First-principles data

Calculations on TiFeIrIn (F-43m) with hybrid DFT (HSE06) yield an average volume per atom of 14.7 Å3/atom.
Calculations on 4H-tin(IV) sulfide with optB88-vdW yield a lowest q = 0 optical phonon frequency ν_opt (minus sign if imaginary) of 31.64 1/cm.
With DFT (PBEsol), we obtain for BeCu2SnSe3S (P1) a ΔH_f of -0.43 eV per atom.
With WC, we obtain for ordered Sn0.625Si0.375 (Cm, monoclinic) a calculated band-gap energy of 0.00 eV.
With mBEEF, we obtain for CoNi2Ga (P4/mmm) a ΔH_f of -0.31 eV per atom.
With MACE-MPA-0 (machine-learned potential), we obtain for Ti2Rh2Co3Ni (Fmmm) a Voigt–Reuss–Hill shear modulus of 94.21 GPa, an E_Hill of 242.7 GPa, an ω_max(Γ) of the simulation cell of 264.8 1/cm, an excess enthalpy over a mechanical mixture of P4/mmm TiRhCo2 and P4/mmm TiRhNi2 of 2.117 meV/atom, a Hill-averaged Poisson ratio of 0.288 and a longitudinal sound speed in the polycrystalline material of 6.005 km/s.
Calculations on OsIn3 (P4_2/mnm, tetragonal) with DFT (PBEsol) yield a ΔH_f of 0.03 eV per atom.
Calculations on YNi3Cu2 (P6/mmm, hexagonal) (+1.5% equibiaxial strain in (0001), other strain components zero) with DFT (r2SCAN) yield a lowest q = 0 optical phonon frequency ν_opt (minus sign if imaginary) of 59.50 1/cm.
With AM05, we obtain for Mo3Rh (Pm-3n, cubic) (keeping the Nb3Rh lattice) a calculated band-gap energy of 0.00 eV.
Calculations on ordered In0.75Al0.25P (I-42m, tetragonal) with DFT (PBEsol) yield a lowest q = 0 optical phonon frequency ν_opt (minus sign if imaginary) of 71.98 1/cm.
With DFT (r2SCAN), we obtain for MgPt2Al (I4/mmm, tetragonal) (keeping the MgPt2In lattice) a calculated band-gap energy of 0.00 eV.
With hybrid DFT (HSE06), we obtain for FeCr2S4 (iron thiochromite) (C2/m, monoclinic) ((001) plane strained biaxially by -0.8%) an average DOS within approximately ±0.2 eV of the Fermi level of 0.208 states/eV per atom, a total energy per atom referenced to zero strain of 1.178 meV/atom and an average in-plane stress (tensile positive) of -1.872 GPa.
With DFT (PBEsol), we obtain for Na3TiF7 (R3m, rhombohedral) a mean electronic dielectric constant ε_∞ of 2.183, a long-wavelength index of refraction (isotropic average) of 1.478 and a linear birefringence (e-ray index minus o-ray index) of 0.009.
With MACE-MPA-0+D3(BJ) (machine-learned potential), we obtain for CsPbAlCl6 (P312, trigonal) a Voigt–Reuss–Hill shear modulus of 4.23 GPa, an E_Hill of 11.75 GPa, a C11 of 27.16 GPa, a C12 of 21.89 GPa, a C13 of 12.56 GPa and a C33 of 18.28 GPa.
With MS-PBEl, we obtain for MgSe (magnesium selenide) (R3m, rhombohedral) (under uniaxial strain of +0.8% in the [1-100] direction) a calculated min. direct gap of 3.427 eV. Experimentally, unstrained MgSe (zinc blende, F-43m) has a band gap of 4.05 eV (300 K).
Calculations on ZrS2 (zirconium(IV) sulfide) (R-3m, rhombohedral) with HSEsol yield a calculated band-gap energy of 1.48 eV. Experiment gives ZrS2 (1T, P-3m1) a band gap of 1.7 eV.